{"compound": "Pb2SnSSe2", "space_group": "Immm", "system": "-0.75% uniaxial strain along [100]", "method": "PBE", "energy relative to the unstrained cell [meV/atom]": 0.318, "uniaxial stress, positive in tension [GPa]": -0.408}
{"compound": "molybdenum diarsenide (MoAs₂)", "space_group": "C2/m, No. 12", "system": "+3.6% shear strain between [001] and [010]", "method": "revTPSS", "density of states within about 0.2 eV of the Fermi level [states/eV per atom]": 0.342}
{"compound": "V₃WO₈", "space_group": "P1, No. 1", "method": "HSE03", "net moment [μB per atom]": 0.42}
{"compound": "SnSi₃O₈", "space_group": "C2, No. 5", "system": "+3% uniaxial strain along [010]", "method": "PBE", "calculated smallest direct gap [eV]": 3.617}
{"compound": "cupric oxide (CuO)", "space_group": "P4₂/mmc, No. 131", "system": "+2.4% uniaxial strain along [001]", "method": "LAK", "density of states within about 0.2 eV of the Fermi level [states/eV per atom]": 0.555, "mean Fermi velocity [10⁵ m/s]": 2.955, "energy relative to the unstrained cell [meV/atom]": 4.774, "uniaxial stress, positive in tension [GPa]": 5.946}
{"compound": "SrCaSn2O6", "space_group": "P4/mmm", "method": "SevenNet-0 (machine-learned potential)", "energy of formation [eV per atom]": -2.17}
{"compound": "wurtzite gallium arsenide", "space_group": "P6₃mc, No. 186", "method": "revPBE", "volume [Å³ per atom]": 24.9, "lab value": "GaAs (F-43m): volume = 22.59 Å³/atom (diffraction)"}
{"compound": "Sb2S3", "space_group": "R-3m", "method": "PBE", "calculated band gap [eV]": 0.21, "lab value": "Sb2S3 (orthorhombic stibnite, Pnma): band gap = 1.7 eV (single crystal, optical absorption)"}
{"compound": "KNa3Ga6", "space_group": "I4mm", "system": "at 1.5 GPa", "method": "r2SCAN", "lattice constant a [Å]": 5.895, "lattice constant c [Å]": 13.34, "density [g/cm³]": 3.773, "mean distance to the nearest neighbour [Å]": 2.733, "shortest distance from Na to its first shell of neighbours [Å]": 3.002, "longest distance from Na to its first shell of neighbours [Å]": 3.616}
{"compound": "TiBiFe₂O₆", "space_group": "R3, No. 146", "system": "+3% biaxial strain in the (0001) plane", "method": "PBEsol", "lattice constant a [Å]": 5.428, "lattice constant c [Å]": 13.53, "density [g/cm³]": 6.704, "mean distance to the nearest neighbour [Å]": 2.008, "shortest distance from Bi to its first shell of neighbours [Å]": 2.302, "longest distance from Bi to its first shell of neighbours [Å]": 2.460}
{"compound": "LaYAl₂O₆", "space_group": "P4/mmm, No. 123", "method": "RPBE", "volume [Å³ per atom]": 10.9}
{"compound": "δ-Ni₂Al₃", "method": "revPBE", "volume [Å³ per atom]": 14.1}
{"compound": "CuZn₂GaSe₄", "space_group": "I4̄2m, No. 121", "system": "on the lattice of CuCd2GaSe4", "method": "PBE", "mean distance to the nearest neighbour [Å]": 2.558, "mean distance from the Zn site to its 4 nearest neighbours [Å]": 2.590}
{"compound": "TaHf₄C₂N₃", "space_group": "R3̄m, No. 166", "system": "+2.4% biaxial strain in the (0001) plane, other dimensions held", "method": "PBEsol", "mean distance to the nearest neighbour [Å]": 2.275, "shortest distance from N to its first shell of neighbours [Å]": 2.273, "longest distance from N to its first shell of neighbours [Å]": 2.337}
{"compound": "potassium triiodide (KI₃)", "space_group": "I4/mmm, No. 139", "method": "LDA", "remark": "doubtful: it relaxed to a cell whose proportions differ from the given one's by over 8%", "volume [Å³ per atom]": 37.5}
{"compound": "Fe3PdPt3Ni5", "space_group": "Pmmm", "method": "LDA", "remark": "doubtful: it includes the strain energy of another functional's geometry", "energy of formation [eV per atom]": -0.07}
{"compound": "GeSi3C3Sn", "space_group": "C2", "system": "+4.5% biaxial strain in the (001) plane, other dimensions held", "method": "PBEsol", "remark": "doubtful: the gap is so narrow that the bands may be inverted", "hole mass (harmonic mean over directions) [m_e]": 0.506}
{"compound": "monoclinic TiO", "space_group": "C2/m", "system": "-3% biaxial strain in the (001) plane", "method": "GFN1-xTB (tight binding)", "remark": "doubtful: it relaxed to a cell whose proportions differ from the given one's by over 8%", "density of states within about 0.2 eV of the Fermi level [states/eV per atom]": 1.301, "energy relative to the unstrained cell [meV/atom]": 12.58, "mean in-plane stress, positive in tension [GPa]": -6.363}
{"compound": "CuCrTe₂", "space_group": "P4̄m2, No. 115", "system": "+2% uniaxial strain along [100]", "method": "PBEsol", "density of states within about 0.2 eV of the Fermi level [states/eV per atom]": 0.485, "spin polarisation near the Fermi level [%]": 99.59, "largest spin moment on one atom [μB]": 3.152, "energy relative to the unstrained cell [meV/atom]": 1.122, "uniaxial stress, positive in tension [GPa]": 0.693}
{"compound": "TiHfCN", "space_group": "P4/mmm", "method": "LDA (VWN)", "calculated band gap [eV]": 0.00}
{"compound": "cesium hexabromostannate (Cs₂SnBr₆)", "space_group": "Fm3̄m, No. 225", "method": "rVV10", "volume [Å³ per atom]": 35.1}
{"compound": "tetragonal barium titanate", "space_group": "P4mm, No. 99", "system": "+2% uniaxial strain along [100], other dimensions held", "method": "r2SCAN", "mean distance to the nearest neighbour [Å]": 2.091, "longest distance from O to its first shell of neighbours [Å]": 2.032}
{"compound": "titanium dioxide-II", "space_group": "Pbcn, No. 60", "system": "+1% biaxial strain in the (010) plane, other dimensions held", "method": "Buckingham (force field)", "energy relative to the unstrained cell [meV/atom]": 3.188, "mean in-plane stress, positive in tension [GPa]": 4.963}
{"compound": "platinum(II) sulfide (PtS)", "space_group": "P4₂/mmc, No. 131", "method": "PBEsol", "lowest optical phonon at the zone centre (negative if imaginary) [cm⁻¹]": 107.3}